Calculated properties

Compound & Space group & System & Theory & Remark & Result & experiment \\
\hline
orthorhombic Sr₂Au₃Bi & Fmmm & neutral Au monovacancy (V_Au) (site 1 of 2), 36-atom cell & DFT-r2SCAN & - & mean outward relaxation of the nearest neighbours around the defect -0.046 Å; maximum host-atom displacement 0.069 Å & - \\
tetragonal TiAg₂Al₉ & P4/mmm & neutral Al monovacancy (V_Al) (site 1 of 4), 48-atom cell, from the pure elements & DFT-r2SCAN & - & defect formation enthalpy ΔHf 0.8 eV & - \\
beta-ZrSi & - & (100)-oriented surface, 9.3 Å film & DFT-HSE06 & - & workfunction 4.0 eV & - \\
monoclinic MgCoF₅ & C2/c & neutral Mg monovacancy (V_Mg), 28-atom cell & DFT-HSE06 & not the ground state & calculated largest energy gap near the Fermi level 1.852 eV; calculated ε(lowest unoccupied) − ε(highest occupied) 0.000 eV; total magnetization of the cell 16 Bohr magnetons; maximum spin magnetic moment on a single atom 3.431 Bohr magnetons & - \\
monoclinic Al₈PAs₅Sb₂ & Pm & - & DFT-HSE06 & - & calculated largest energy gap near the Fermi level 1.462 eV; calculated ε(lowest unoccupied) − ε(highest occupied) 1.462 eV & - \\
rhombohedral SrMo₆S₈ & R3̄ & Br at the S position (Br_S) (3-fold site), 1 in 16 & DFT-r2SCAN & - & a 9.292 Å; unit-cell edge length c 11.71 Å; average distance from the dopant site to its 3 nearest neighbors 2.582 Å; volumetric strain based on volume per atom 0.919 % & - \\
monoclinic Sr₂InSn & P2₁/m & (100)-oriented surface, 12.5 Å film & DFT-HSE06 & doubtful: it includes the strain energy of another functional's geometry & γ_surf 0.7 J/m2 & - \\
orthorhombic AgGaSO & I2₁2₁2₁ & - & DFT-PBEsol & - & formation energy -0.8 eV per atom & - \\
CuBC4N4 & P-43m & In substituting for B, 1 in 4 & DD-RSH-CAM & - & calculated largest energy gap near the Fermi level 7.074 eV; calculated ε(lowest unoccupied) − ε(highest occupied) 7.074 eV & - \\
ScPd & Pm-3m & - & DFT-HSE06 & - & average DOS within approximately ±0.4 eV of the Fermi level 0.502 states/eV per atom & - \\
tetragonal CaIr₂SiGe & I4mm & (100)-oriented surface, 8.2 Å film & DFT-PBEsol & - & average DOS within approximately ±0.2 eV of the Fermi level 0.412 states/eV per atom & - \\
tetragonal YPt₅Al₂ & I4/mmm & - & MACE-MPA-0 (machine-learned potential) & - & formation energy -1.1 eV per atom & - \\
hexagonal ScZrSnC & P6̄m2 & (112̄0)-oriented surface, 6.7 Å film & r²SCAN+D3(BJ)-ATM & - & average DOS within approximately ±0.2 eV of the Fermi level 0.592 states/eV per atom & - \\
tetragonal ZrInAl₂ & I4̄m2 & (100)-oriented surface, 8.0 Å film & DFT-HSE06 & doubtful: it includes the strain energy of another functional's geometry & γ_surf 1.6 J/m2 & - \\
monoclinic MgPb₂SnTe₄ & P2/m & neutral Mg on the Pb site (Mg_Pb) (site 2 of 2), 32-atom cell, from the pure elements & PET-OMAD-S (machine-learned potential) & - & defect formation enthalpy ΔHf -0.7 eV & - \\
cubic CuSn₂ & Fm3̄m & Pb at the Sn position (Pb_Sn), 1 in 16 & DFT-PBEsol & - & a 6.414 Å; average distance from the dopant site to its 4 nearest neighbors 2.841 Å; volumetric strain based on volume per atom 0.832 % & - \\
monoclinic Ti₂Pt₃Se₁₀ & C2/m & - & r²SCAN+D3(BJ) & - & calculated band-gap energy 0.2 eV & - \\
MgSiO₃ perovskite & - & Ge at the Mg position (Ge_Mg), 1 in 8 & DFT-PBEsol & - & substitution energy E_sub 5.2 eV & - \\
Ga3PAs2 & Cc & (010) surface, 17.8 Å film & DFT-HSE06 & - & calculated smallest direct gap 1.807 eV & - \\
cubic SrY₂O₄ & Fd3̄m & - & DFT-r2SCAN & - & directional harmonic mean hole mass ⟨1/mh*⟩⁻¹ 1.545 mₑ; G_VRH 41.00 GPa; Young's modulus (Voigt–Reuss–Hill average) 110.2 GPa; second-order elastic constant C11 150.6 GPa; second-order elastic constant C12 100.5 GPa; second-order elastic constant C44 57.00 GPa & SrY2O4 (CaFe2O4 type, orthorhombic, Pnma): Young's modulus 162 GPa (ceramic, 298 K, about 99% dense, ultrasonic pulse-echo); SrY2O4 (Pnma): shear modulus 64 GPa (polycrystal, 99% dense, ultrasonic pulse-echo) \\
HfPtNiIn & - & (110) film, about 9 Å thick & DFT-HSE06 & - & calculated band-gap energy 0.0 eV & - \\
D022 NbPd3 & I4/mmm & Al substituting for Pd (site 2 of 2), 1 in 27 & DFT-HSE06 & - & average DOS within approximately ±0.4 eV of the Fermi level 0.405 states/eV per atom & - \\
2H-CuAlO₂ & - & Ag at the Al position (Ag_Al), 1 in 8 & DFT-r2SCAN & doubtful: the moment doesn't fit the electron count, so bands are partly filled on this k-mesh & total magnetization of the cell 1.627 Bohr magnetons; maximum spin magnetic moment on a single atom 0.563 Bohr magnetons & - \\
tetragonal Zr₅Ru & P4/mmm & Hf at the Zr position (Hf_Zr) (site 3 of 3), 1 in 20 & optB86b-vdW & - & average DOS within approximately ±0.4 eV of the Fermi level 1.157 states/eV per atom & - \\